First-principles data

| Crystal | Symmetry | Case | observed | Functional | Remark | Volume [Å³/atom] |
|---|---|---|---|---|---|---|
| stannite CZGeS | - | - | - | PET-MAD-S 1.6 (machine-learned potential) | - | 18.6 |
| orthorhombic ordered Sn0.5Si0.5 | Pmma, No. 51 | - | - | PBE | - | 27.7 |
| rhombohedral AlInZn3O6 | R3m, No. 160 | biaxially strained by -0.5% in the (0001) plane | - | LDA | - | 11.1 |
| monoclinic NiPS3 (nickel hexathiohypodiphosphate) | C2/m, No. 12 | uniaxial strain ∥ [100]: +1% | - | PBE+D3(BJ) | not the ground state | 17.8 |
| tetragonal ZnNaAs | P4/nmm, No. 129 | - | - | revPBE | - | 21.6 |
| Li2AgHF2 | P-3m1 | - | - | PBEsol | - | 9.9 |
| WC-type TaC | P-6m2 | - | TaC (Fm-3m): volume 11.04 Å³/atom (diffraction) | PBEsol | - | 11.3 |
| orthorhombic CoRuH3 | Cmcm, No. 63 | - | - | PBE | - | 7.0 |
| orthorhombic NiPt2Pd | Pmmm, No. 47 | uniaxial strain ∥ [010]: -2.4% | - | EAM (force field) | - | 13.8 |
| monoclinic In9Co2Sm3 | C2/m, No. 12 | - | - | PBE | - | 23.3 |
| tetragonal Sn2Pb2Se3S | I4/mmm, No. 139 | at p = 0.5 GPa | - | PBE | - | 28.0 |
| monoclinic In4CdZnSe8 | C2, No. 5 | uniaxial strain ∥ [001]: -1% | - | PBEsol | - | 27.2 |
| monoclinic Al4Ga3PAs6 | Cm, No. 8 | biaxially strained by +2% in the (100) plane | - | PBE | - | 23.9 |
| MoRu | P-6m2 | -1% uniaxial strain along [11-20] | - | PBEsol | - | 14.3 |
| monoclinic NiFeSrO4 | Cm, No. 8 | - | - | PBE+U | - | 14.5 |
| Ca6CAs2Te | P4/mmm | - | - | MACE-MPA-0 (machine-learned potential) | - | 31.6 |
| orthorhombic ordered Ta0.5Nb0.5P | Imm2, No. 44 | - | - | r²SCAN | - | 15.8 |
| tetragonal LiNaB2O4 | I-4, No. 82 | ordered I-4 structure with 100% unlike-atom pairs | - | PBE | - | 8.1 |
| monoclinic ZnSn7O8 | Cm, No. 8 | - | - | rev-vdW-DF2 | - | 17.1 |
| tetragonal Nb2SrPbO6 | P4/mmm, No. 123 | - | - | r²SCAN | - | 13.3 |
| TiSi | Cmmm | - | - | LDA | - | 13.8 |
| HfTi3Si4 | Pmmm | -1% biaxial strain in the (010) plane | - | PET-MAD-S 1.6 (machine-learned potential) | - | 15.1 |
| tetragonal CO2 (carbon dioxide) | P4_2/mnm, No. 136 | at p = 9 GPa | CO2 (Pa-3) at ambient pressure: volume 14.82 Å³/atom (150 K, diffraction) | optB88-vdW | - | 7.8 |
| pyrochlore cadmium pyrotantalate | - | uniaxial strain ∥ [110]: +2% | unstrained Cd2Ta2O7 (Fd-3m): volume 12.71 Å³/atom (diffraction) | MACE-MPA-0 (machine-learned potential) | - | 13.4 |
| rhombohedral Pt2CsS3 | R-3m, No. 166 | - | - | MACE-MPA-0 (machine-learned potential) | - | 27.6 |
| hexagonal ZrClF | P6_3/mmc, No. 194 | - | - | LDA | - | 21.5 |
| monoclinic ZrGe2SiO8 | C2, No. 5 | biaxially strained by +1.5% in the (001) plane | - | rigid-ion Morse (force field) | - | 20.2 |
| magnesium metagermanate ilmenite | - | - | volume 9.67 Å³/atom (diffraction) | SevenNet-0 (machine-learned potential) | - | 10.1 |
| orthorhombic ordered NiGe0.5Si0.5 | Pmc2_1, No. 26 | biaxially strained by +3% in the (010) plane | - | PBEsol | - | 12.8 |
| rock-salt caesium chloride | Fm-3m, No. 225 | - | volume 43.24 Å³/atom (diffraction) | r²SCAN | - | 42.9 |
| monoclinic NiPtSi2 | P2_1/m, No. 11 | ordered Pm structure with 50% unlike-atom pairs | - | PBE | - | 13.8 |
| cubic Cu3SbTe4 | Pm-3m, No. 221 | - | - | PET-OMat-S (machine-learned potential) | - | 23.8 |